Q: What does DD-r²SCANH with spin-orbit coupling give for indium(III) telluride (Imm2) (on the r2SCAN+rVV10 structure)?
A: The calculated energy gap is 1.03 eV.
Measurements on In2Te3 (F-43m) find a band gap of 1.0 eV (298 K).

Q: What does r²SCANh give for LiCAF (P-31c)?
A: The calculated energy gap is 9.92 eV.
When it is measured, the optical gap is 10.7 eV (optical absorption edge).

Q: What does PBE0 give for green phase BaHo2CuO5 (remark: 4f levels left out)?
A: The calculated energy gap is 4.55 eV.

Q: What does B3LYP give for hexaindium heptasulfide (P21/m)?
A: The calculated energy gap is 1.61 eV.
When In6S7 (P21/m) is measured, the band gap is 0.64 eV (single crystal, electrical conductivity and Hall coefficient against temperature).

Task: estimate the r²SCAN+D4 result for tricalcium tungstate (P21/c).
Answer: calculated energy gap 3.64 eV
Measurements on it find a band gap of 3.6 eV (powder, diffuse reflectance).

Q: What does HSE06 give for Bi2CdS4 (C2/m)?
A: The calculated energy gap is 2.18 eV.

Task: estimate the G₀W₀@r²SCAN result for CsYCdSe3 (Cmcm) (on the r2SCAN+rVV10 structure).
Answer: calculated energy gap 3.78 eV
As measured, it has an optical gap of 2.54 eV (for light along the 11.1 Å axis, at an unstated temperature, by optical absorption, on a single crystal).

Task: estimate the CAM-B3LYP result for Tb4GaSbS9 (Aea2) (on the r2SCAN structure) (remark: 4f levels left out).
Answer: calculated energy gap 5.92 eV
Experimentally, it has a band gap of 2.44 eV (orthorhombic).

Task: estimate the B3LYP result for copper niobium oxide (CuNb3O8) (P21/c) (on the r2SCAN structure).
Answer: calculated energy gap 2.14 eV
In the lab, it shows a band gap of 1.27 eV (powder, optical absorption edge).

Q: What does RPBE give for K2FeGe3Se8 (P21) (remark: it relaxed far from the starting structure)?
A: The calculated energy gap is 0.27 eV.
Experimentally, it has a band gap of 1.95 eV (monoclinic).

Q: What does optB86b-vdW give for Sm2Ti2O5S2 (I4/mmm) (remark: 4f levels left out)?
A: The calculated energy gap is 0.80 eV.
In experiments on it, the band gap is 2.13 eV.

Task: estimate the optB88-vdW result for CrF3 (R-3c).
Answer: calculated energy gap 1.87 eV